Calculated properties

PBE predicts that Pb3Zr2TiO9 (space group Amm2) (remark: doubtful) has a conduction-band effective mass of 1.39 mₑ. PBEsol predicts that MgZnCo4O8 (magnesium zinc cobalt oxide) (space group F-43m, no. 216) has a conduction-band effective mass of 0.79 mₑ. PBEsol predicts that BaCaTi2O6 (barium calcium titanium oxide) (space group P4/mmm, no. 123) (ε_biax = +1.5% in the (001) plane, all other strains zero) has a conduction-band effective mass of 0.56 mₑ. rev-vdW-DF2 gives ZrSiN2O (space group Cc, no. 9) (constrained to the GeSiN2O lattice) a conduction-band effective mass of 1.67 mₑ. r2SCAN+rVV10 gives TlSbO3 (space group R-3, no. 148) (remark: doubtful) a conduction-band effective mass of 0.77 mₑ. r2SCAN predicts that Ba2ZrPbO6 (barium zirconium lead oxide) (space group P4/mmm, no. 123) has a conduction-band effective mass of 0.21 mₑ. LDA predicts that bismuth selenoiodide (BiSeI) (space group Pnma, no. 62) (under uniaxial strain of +1.6% in the [010] direction) has a conduction-band effective mass of 0.25 mₑ. PBEsol predicts that cubic Sn2K2O3 (-0.8% equibiaxial strain in (111)) (remark: doubtful) has a conduction-band effective mass of 0.69 mₑ. r2SCAN predicts that GaAlN2 (space group P3m1) (-1% biaxial strain in the (0001) plane) has a conduction-band effective mass of 0.25 mₑ. PBE predicts that Ba3SrNb2O9 (barium strontium niobium oxide) (space group P6_3/mmc, no. 194) (remark: doubtful) has a conduction-band effective mass of 1.68 mₑ. PBEsol predicts that CsKS (space group F-43m) has a conduction-band effective mass of 0.35 mₑ. In experiments on InP (P63mc), the electron mass is 0.078 m_e (nanostructure, along c, magneto-photoluminescence up to 29 T). PBEsol predicts that wurtzite indium(III) phosphide (space group P6_3mc, no. 186) (-3% equibiaxial strain in (11-20)) (remark: doubtful) has a conduction-band effective mass of 0.07 mₑ. PBE gives a nanosheet of Mo2S3Se a conduction-band effective mass of 0.50 mₑ. LDA predicts that AlCsSiO4 (space group P1, no. 1) has a conduction-band effective mass of 0.42 mₑ. optB88-vdW gives Ga2SeS (space group P-6m2, no. 187) (under uniaxial strain of +1% in the [1-100] direction) a conduction-band effective mass of 0.14 mₑ. PBE gives Al4As3Sb (space group R3m, no. 160) (+1.2% equibiaxial strain in (10-10)) a conduction-band effective mass of 0.33 mₑ.